r2SCAN-L predicts that perovskite potassium copper fluoride [I4/mcm, tetragonal] has a local spin moment on Cu of 0.68 μB. Measurements on it find an ordered moment of 0.48 μB (polytype a, for Cu).

HSE06+D3 gives spinel FeCr2S4 [Fd-3m] (remark: D3 may have made this false) a lattice parameter a of 9.966 Å. Experimentally, FeCr2S4 (Fd-3m) has a = 9.966 Å (daubreeite, spinel type, 298 K, X-ray diffraction).

BEEF-vdW gives cubic Cs₂KMnF₆ [Fm3̄m, cubic] a lattice parameter a of 9.339 Å. Measurements on Cs2KMnF6 (Fm-3m) find a = 9.067 Å (single crystal, single-crystal X-ray diffraction).

HSE gives Be2SiO4 [R-3] a computed lowest direct bandgap of 7.96 eV. In the lab, it shows a band gap of 8.5 eV (single crystal, 300 K, estimate from VUV reflection and luminescence excitation spectra).

vdW-DF3-opt2 gives cubic MnPd [Pm3̄m, cubic] (remark: in its own antiferromagnetic order) a magnetic moment of 0.00 μB/atom.

an optimally tuned hybrid with spin-orbit coupling gives orthorhombic palladium disulfide [Pbca, orthorhombic] (on the r2SCAN structure) a computed lowest direct bandgap of 1.93 eV.

BLYP predicts that cubic GdPdBi [F4̄3m, cubic] has a G (polycrystalline average) of 28.2 GPa, an isotropic Young's modulus of 73.7 GPa, a Poisson's ratio of a randomly oriented polycrystal of 0.307, an elastic constant C11 of 98.9 GPa, an elastic constant C12 of 46.1 GPa and an elastic constant C13 of 46.1 GPa. As measured, GdPdBi (F-43m) has a Young's modulus of 102 GPa (half-Heusler, polycrystal, PEM).

B3LYP predicts that trigonal barium nickel tantalate [P3̄m1, trigonal] has a local spin moment on Ni of 1.73 μB.

revPBE+D3 gives monoclinic calcium metavanadate [C2/m, monoclinic] (remark: it relaxed far from the starting structure) a formation energy from the elements of -2.47 eV per atom. In experiments on CaV2O6 (C2/m), the formation enthalpy is -2329 kJ/mol (298 K, Kubaschewski's thermochemical tables).

GGA-PBEsol gives cubic ZnCr₂Se₄ [Fd3̄m, cubic] a formation energy from the elements of -0.54 eV per atom.

r2SCAN0 gives sillenite-type bismuth silicon oxide a formation energy from the elements of -1.38 eV per atom.

vdW-DF2 predicts that magnesium aluminate spinel [Fd3̄m, cubic] has a lattice parameter a of 8.240 Å. Experiment gives it a = 8.083 Å (face-centred cubic).

PBE0 predicts that monoclinic Rb₄Ge(P₂S₆)₂ [C2/c, monoclinic] has an average volume per atom of 30.1 Å³ per atom. Measurements on Rb4Ge(P2S6)2 (C2/c) find a volume of 27.35 Å³/atom (293 K, diffraction).

HSEsol gives rock-salt rubidium chloride [Fm3̄m, cubic] (remark: of the electrons alone, at long wavelengths) an optical refractive index of 1.51 and a birefringence δ of 0.000. As measured, it has a refractive index of 1.48 (at 1550 nm).

SCAN gives KDP-type ammonium dihydrogen arsenate a formation energy from the elements of -0.94 eV per atom. When it is measured, the formation enthalpy is -1052 kJ/mol (298 K).

SCAN gives tetragonal YAg₂ [I4/mmm, tetragonal] a formation energy from the elements of -0.37 eV per atom. Measurements on it find a formation enthalpy of -0.2757 eV/atom (high-temperature direct synthesis calorimetry).

r2SCAN+rVV10 predicts that hexagonal graphite (carbon) has a crystal cohesive energy of 7.71 eV per atom. In the lab, C (P63/mmc) shows a cohesive energy of 170 kcal/mol (graphite, approximate).

PBE0 predicts that tetragonal KAg₂PS₄ [I4̄2m, tetragonal] has a formation energy from the elements of -0.59 eV per atom.

HSE06+D3 predicts that wurtzite InN [P63mc] (remark: of the electrons alone, at long wavelengths) has an optical refractive index of 2.63 and a birefringence δ of 0.0358. In the lab, it shows a refractive index of 2.9.

GGA-PBEsol predicts that cyanospinel potassium tetracyanocadmate has an elastic constant C33 of 21.6 GPa, an elastic constant C44 of 2.9 GPa and an elastic constant C66 of 2.9 GPa.

OFR2 gives chalcopyrite CuGaS2 [I-42d] an elastic constant C33 of 123 GPa, an elastic constant C44 of 51.4 GPa and an elastic constant C66 of 51.8 GPa.

MACE-MPA-0 (a learned potential that was trained on PBE), at its own relaxed structure and not DFT's gives alpha-VIr a formation energy from the elements of -0.51 eV per atom.

GGA-PBEsol predicts that C14 ZrAl2 [P63/mmc] has a formation energy from the elements of -0.55 eV per atom. As measured, it has a formation enthalpy of -147 kJ/mol, or -0.508 eV per atom (give or take 0.024, at 298 K, from a review of thermodynamic studies).

r2SCAN, corrected for spin-orbit coupling gives beta-Ti₃Au [Pm3̄n, cubic] a formation energy from the elements of -0.42 eV per atom.